Simulation summary

compound, space group, system, theory, remark, mean atomic volume [Å³ per atom], measured
rhombohedral Lu₆MoO₁₂, -, uniaxial [0001] strain of -3%, DFT-PBEsol, -, 12, -
CO₂Sn₆, P3̄1m, -, DFT-PBEsol, -, 20, -
MoS₂Se₂Ta, P6̄m2, -, rev-vdW-DF2, -, 20, -
Co₃NiRu, Imm2, -, MACE-MPA-0 (machine-learned potential), -, 12, -
Mn₆S₄SeTe, Cm, -, PET-OMat-S (machine-learned potential), not the ground state, 24, -
Cu₂GeSTe₂, Imm2, -, DFT-r2SCAN, -, 24, -
FeSbSc, P6₃mc, -, SevenNet-0 (machine-learned potential), doubtful: it relaxed to a cell whose proportions differ from the given one's by over 8%, 19, -
V5Ir4Pd, P4/mmm, -, DFT-PBEsol, -, 14, -
CsCrP2S7, C2, -, DFT-r2SCAN, -, 26, "volume = 24.93 Å³/atom (290 K, diffraction)"
Co₇Nb₆ μ phase, -, uniaxial [0001] strain of +2%, PET-OMat-S (machine-learned potential), -, 14, -
PtCu5Al4, P3m1, -2.4% biaxial strain in the (0001) plane, EAM (force field), -, 14, -
SnSi5N8, F-43m, -, DFT-PBEsol, -, 9, -
CdSeTeZn, R3m, -, PBEsol+D3(BJ), -, 27, -
B₂CaO₄, I4/m, -, r2SCAN+D3(BJ), -, 10, B2CaO4 (Pccn): volume = 10.35 Å³/atom (diffraction)
Mg₅STe₅Zn, P3m1, -, r2SCAN+rVV10, -, 31, -
Ge₃Y, Cmcm, P = 2 GPa, DFT (LDA), -, 19, -
Na2SrSe2, P-3m1, -2% biaxial strain in the (11-20) plane, PBEsol+D3(BJ), -, 25, -
C₂Cl₄N₃P, Cmcm, +0.5% (001) biaxial strain, rev-vdW-DF2, -, 19, -
SiTe, C2, uniaxial [100] strain of +1%, HSE06+D3, -, 31, -
CoSiZr, Pnma, -1.5% (100) biaxial strain, DFT-HSE06, -, 14, -
N₄NbTiV₂, P4/mmm, +1% (110) biaxial strain, DFT-PBEsol, -, 9, -
CsGeI₆Sb, P3̄1c, -, DFT-r2SCAN, -, 51, -
Pb2TiTaO6, P4/mmm, -, DFT-PBEsol, -, 13, -
Co₂Fe₃Mn₃Ni₂, P4mm, -2.25% (001) biaxial strain, MEAM (force field), -, 11, -